Simulation summary

LDA run on SnCdNa2O4 (I-4) (remark: doubtful: it includes the strain energy of another functional's geometry) finished: E_f = -1.66 eV/atom
PBEsol run on AlNiRuSc (F-43m) finished: E_f = -0.63 eV/atom
HSE06+D3(BJ) run on InSb3Se2Te4 (R3m) (remark: doubtful: it includes the strain energy of another functional's geometry) finished: E_f = -0.23 eV/atom
MACE-MPA-0 (machine-learned potential) run on BiRbO2 (C2/c) finished: E_f = -1.49 eV/atom
r2SCAN+D3(BJ) run on Al3BP3Sb (Pmm2) finished: E_f = -0.29 eV/atom
PET-MAD-S 1.6 (machine-learned potential) run on Na2Ga2S2TeSe (Pm) finished: E_f = -0.84 eV/atom
r2SCAN+SOC run on AuCu (P-3m1) finished: E_f = 0.05 eV/atom [lab value: AuCu (phase not stated): formation enthalpy -4.46 kcal/mol (298.15 K)]
PBEsol run on CrNb2CN2 (Immm) finished: E_f = -0.76 eV/atom
optB86b-vdW run on Al7P6As (R3m) (remark: doubtful: it includes the strain energy of another functional's geometry) finished: E_f = -0.63 eV/atom
PET-OMAD-S (machine-learned potential) run on YCaGe2 (Amm2) finished: E_f = -0.81 eV/atom
MS2 run on Cu2Ni2Ge (P-3m1) (remark: doubtful: it includes the strain energy of another functional's geometry) finished: E_f = 0.03 eV/atom
MS-B86bl run on L12 AuCu3 (Pm-3m) finished: E_f = -0.07 eV/atom [lab value: formation enthalpy -29 kJ/mol, or -0.074 eV/atom (320 K)]
optB88-vdW run on Hf4Al (I4/m) finished: E_f = -0.13 eV/atom
r2SCAN+D3(BJ) run on Sr2As2O2Se3 (C2/m) (remark: doubtful: it includes the strain energy of another functional's geometry) finished: E_f = -1.61 eV/atom
TM run on BiCo2K3O6 (C2/m) (remark: not the ground state; doubtful: it includes the strain energy of another functional's geometry) finished: E_f = -1.18 eV/atom
r2SCAN run on Ir2RhTa (P4/mmm) finished: E_f = -0.72 eV/atom
SevenNet-l3i5 (machine-learned potential) run on rocksalt SiC (Fm-3m) finished: E_f = 0.48 eV/atom [lab value: SiC (cubic, beta, F-43m): formation enthalpy -65.3 kJ/mol (298.15 K)]
SCAN+rVV10 run on BaCsBr3 (I4/mcm) finished: E_f = -2.44 eV/atom
rVV10 run on ordered Ba0.5Sr0.5Ge2As2 (P2/m) finished: E_f = -0.44 eV/atom
HSE06 run on RhV2C (R3m) finished: E_f = -0.61 eV/atom
MS-PBEl run on RbCsHCl (R3m) finished: E_f = -1.09 eV/atom
r2SCAN run on MoTi2Sb (P4/mmm) finished: E_f = -0.37 eV/atom
optB86b-vdW run on ordered RbSnP0.5Sb0.5 (P3m1) (remark: doubtful: it includes the strain energy of another functional's geometry) finished: E_f = -0.36 eV/atom
PBEsol run on ordered Rb0.5K0.5MgP (P4mm) finished: E_f = -0.65 eV/atom
PET-OMAD-S+D3(BJ) (machine-learned potential) run on HfAg2Br5Cl (Cm) finished: E_f = -1.13 eV/atom
N12 run on ordered HfSiSe0.5S0.5 (P4mm) finished: E_f = -1.16 eV/atom
r2SCAN run on ordered KCuSe0.25S0.75 (Imm2) finished: E_f = -0.84 eV/atom
r2SCAN run on In4N3P (Cm) finished: E_f = -0.06 eV/atom
optPBE-vdW run on Ta2HfS5Se (P3m1) finished: E_f = -1.28 eV/atom
TM run on Al5P3AsSb (R3m) (remark: doubtful: it includes the strain energy of another functional's geometry) finished: E_f = -0.36 eV/atom
HSE06 run on Tl2PdBr6 (Fm-3m) finished: E_f = -0.68 eV/atom
optB88-vdW run on HfZrTiTeO5 (P1) (remark: doubtful: it includes the strain energy of another functional's geometry) finished: E_f = -2.98 eV/atom